PdAgBe4 (F-43m)
functional: PBEsol
formation enthalpy: -0.24 eV per atom

RbNaMg2F6 (Pmc21)
functional: r2SCAN
formation enthalpy: -3.50 eV per atom

PtSnSe (Pmn2_1)
functional: r2SCAN+rVV10
formation enthalpy: -0.63 eV per atom

ZrTiTlC (P-3m1)
functional: PBEsol
formation enthalpy: -0.67 eV per atom

Lu2ZrH2O4 (I4/mmm)
functional: r2SCAN
formation enthalpy: -2.81 eV per atom

AgBiO2 (R-3m)
functional: HSE06
formation enthalpy: -0.64 eV per atom

Mg3In2N4 (P-3m1)
functional: r2SCAN
formation enthalpy: -0.49 eV per atom

Ra2NiCl6 (Fm-3m)
functional: r2SCAN+rVV10
formation enthalpy: -2.37 eV per atom

MgB2C2 (Pnnm)
functional: r2SCAN
formation enthalpy: -0.22 eV per atom

NiBi3 (Pnma)
functional: r2SCAN
formation enthalpy: 0.03 eV per atom
measured: formation enthalpy = -8.001 kJ/mol (298.15 K, solution calorimetry in liquid Bi)

gamma-germanium monoselenide
functional: r2SCAN+D4
formation enthalpy: -0.24 eV per atom
measured: GeSe (Pnma): formation enthalpy = -50.3 kJ/mol (298.15 K)

NbNiGe (Pnma)
functional: r2SCAN
formation enthalpy: -0.53 eV per atom

KNaCdO2 (C2/c)
functional: r2SCAN
formation enthalpy: -1.32 eV per atom

Sr11In4 (Pm-3m), spin polarization neglected
functional: r2SCAN
formation enthalpy: -0.26 eV per atom

GaICl4 (C2/m)
functional: rev-vdW-DF2
formation enthalpy: -0.87 eV per atom

Na3Tl2Te (P-3m1)
functional: PBE
formation enthalpy: -0.33 eV per atom

SrAlTcO6 (F-43m)
functional: r2SCAN
formation enthalpy: -2.31 eV per atom

LaCuTeS (P2_1/c)
functional: r2SCAN
formation enthalpy: -1.50 eV per atom

LiHg2ScO4 (C2/m)
functional: r2SCAN
formation enthalpy: -1.77 eV per atom

Hf2AuSb3 (P-4m2)
functional: r2SCAN
formation enthalpy: -0.47 eV per atom

NaBaFeH7 (C2221)
functional: r2SCAN
formation enthalpy: -0.33 eV per atom

Mg2Ti4C3O3 (P-3m1)
functional: r2SCAN
formation enthalpy: -1.97 eV per atom

Ag2Se (silver(I) selenide) (Pbcm)
functional: r2SCAN
formation enthalpy: -0.14 eV per atom
measured: Ag2Se (P212121): formation enthalpy = -0.15 eV/atom (298 K, thermochemical tables)

KGaO2 (potassium metagallate) (Ima2)
functional: r2SCAN
formation enthalpy: -2.02 eV per atom